W2S3Se, sheet, +1.5% uniaxial strain along a shortest lattice vector by HSE06@PBE (remark: doubtful) → CBM depth below vacuum 3.12 eV
SnF2 (P41212, #92), +1% equibiaxial strain in (110) by CHGNet 0.3.0 (machine-learned potential) → cell volume per atom 19.0 Å^3/atom; vs measured: unstrained SnF2 (P212121): volume 18.11 Å³/atom (diffraction)
diamond cubic Si (Fd-3m, #227) by PBE → Hill-averaged Poisson ratio 0.216, estimated Vickers hardness (empirical correlation) 9.380 GPa, longitudinal sound velocity vl (polycrystalline) 8.686 km/s, transverse acoustic velocity vT in polycrystalline form 5.228 km/s, Debye temperature from elastic constants 628.7 K; vs measured: Poisson's ratio 0.223, Knoop hardness 1150 kgf/mm², or 11.28 GPa (cubic, 298 K), longitudinal speed of sound 9050 m/s (average value), transverse speed of sound 5.34 km/s, Debye temperature 647 K (calorimetric, low-temperature limit, T to 0 K)
Cs2PdI2F4 (C2/m), -1% uniaxial strain along [010] by PBE → energy relative to the unstrained structure 0.235 meV per atom, uniaxial stress (tension positive) -0.202 GPa
GaAlO3 (R32), -1.2% biaxial strain in the (10-10) plane by PBE → c-axis lattice parameter 13.21 Å, crystal density 5.180 g/cc, nearest-neighbor distance averaged over all atoms 1.898 Å, shortest Ga nearest-neighbour distance 1.921 Å, d_max from Ga to its first coordination shell 2.119 Å, perpendicular strain ε⊥ along the (10-10) normal 0.877 %
Cd2Mg2SeTe3 (Cm, #8), uniaxial strain ε = +0.8% along [001] by PBEsol → cell volume per atom 31.9 Å^3/atom
Ti2SrBaO6 (Amm2, #38) by PBE → formation energy -2.93 eV per atom
Ti2PbCaO6 (P4mm, #99), pressurized to 10 GPa by GLLB-SC → calculated lowest direct bandgap 4.170 eV
zinc-blende CdTe, uniaxial strain ε = +3.6% along [001] by PET-OMat-S+D3(BJ) (machine-learned potential) → energy relative to the unstrained structure 2.780 meV per atom, uniaxial stress (tension positive) 0.800 GPa
ordered Ga0.625Al0.375Se (P3m1, #156) by r²SCAN+D3(BJ) → calculated lowest direct bandgap 1.812 eV
CdPbSSe (R3m) by PET-OMAD-S (machine-learned potential) → cell volume per atom 23.8 Å^3/atom
B1 ScN by AM05 → longitudinal sound velocity vl (polycrystalline) 9.896 km/s, transverse acoustic velocity vT in polycrystalline form 6.149 km/s, Debye temperature from elastic constants 903.2 K; vs measured: Debye temperature 721 K
V3Na2S6Te (P-62m, #189) by LAK → DOS within ~0.4 eV of EF 0.418 states/eV per atom
InGa2AlO6 (R3), +3% uniaxial strain along [0001], other dimensions held by PBEsol → nearest-neighbor distance averaged over all atoms 1.945 Å, shortest Ga nearest-neighbour distance 1.955 Å, d_max from Ga to its first coordination shell 2.145 Å
GaB3N2P2 (Pmm2, #25), pressurized to 4 GPa by LDA → calculated lowest direct bandgap 0.970 eV
ordered Sc0.5Al0.5N (Cm, #8), uniaxial strain ε = -3% along [001] by r²SCAN → cell volume per atom 12.0 Å^3/atom
Pb2GeSiO8 (Cmm2), +1.5% biaxial strain in the (010) plane by PBEsol → calculated band gap Eg 0.00 eV
TiSiC2 (P3m1, #156) by PBEsol → DOS within ~0.4 eV of EF 0.450 states/eV per atom
HfSi4C5 (I-4, #82) by GFN1-xTB (tight binding) → electron band mass 2.89 mₑ
Cu8NiPt3 (Pmmm, #47), uniaxial strain ε = +0.75% along [100] by MACE-MPA-0 (machine-learned potential) → cell volume per atom 12.9 Å^3/atom
trigonal Cs3Sb2Cl9 (P321, #150), -2.25% equibiaxial strain in (11-20) by PBE0@PBE → calculated lowest direct bandgap 3.823 eV; vs measured: unstrained Cs3Sb2Cl9 (orthorhombic beta phase, Pnma): optical gap 2.86 eV (UV-vis absorption)
Zn3SSeTe (P3m1, #156) by MACE-MPA-0 (machine-learned potential) (remark: without LO-TO splitting) → highest phonon wavenumber at q = 0 (without LO–TO splitting) 282 1/cm
AlAuCl4 (C2/m, #12), pressurized to 2 GPa by PBE+D3(BJ) → calculated band gap Eg 1.53 eV
Co6Mn2As2P (Pmmn, #59) by PBE → highest spin moment of any atom 3.010 μ_B
Al2SiO5 (Pnnm, #58), -2.25% equibiaxial strain in (001) by vdW-DF2 → calculated band gap Eg 4.96 eV; vs measured: unstrained Al2SiO5 (andalusite, Pnnm): band gap 9.2 eV (300 K, normal-incidence specular reflectance)
LaTe2I2, nanosheet by r²SCAN → hole eff. mass (directional harmonic avg.) 3.709 mₑ
B3Al3N4P2 (Cm, #8) by PBEsol → cell volume per atom 10.7 Å^3/atom
AsCl3 (R-3, #148), pressurized to 1 GPa by LDA (remark: doubtful: it relaxed to a cell whose proportions differ from the given one's by over 8%) → calculated band gap Eg 2.92 eV
ordered In0.5Sc0.5N (P3m1, #156) by LDA (remark: without LO-TO splitting) → highest phonon wavenumber at q = 0 (without LO–TO splitting) 572 1/cm
Zn2SSe (P-4m2), +1.5% biaxial strain in the (110) plane by WC → calculated band gap Eg 1.20 eV
Ni3LaSrO7 (Cm, #8) by PBE+U → cell volume per atom 14.4 Å^3/atom
V3MoSe6Te2 (Pm) by rev-vdW-DF2 → formation energy -0.59 eV per atom